First-principles data

Compound & Space group & Case & Theory & Result & experiment \\
\hline
Co$_3$Si & P6$_3$/mmc, No. 194 & (0001) facet, 5.9 Å thin film & DFT-PBEsol & avg. NN distance r$_{NN}$ 2.380 Å; slab thickness between the outermost nuclei 3.975 Å; closest atom–atom distance 2.368 Å & - \\
α-Si$_3$N$_4$ & - & Se$_{N}$ defect (site 3 of 4), substitution level 1/16 & HSE06@PBE & computed widest gap in the density of states around E$_F$ 2.353 eV; computed electronic gap between occupied and empty levels 1.442 eV; net spin magnetic moment per cell 1 μB; maximum spin magnetic moment on a single atom 0.187 μB & undoped Si3N4 (P31c): optical gap 5.6 eV (powder, diffuse reflectance edge) \\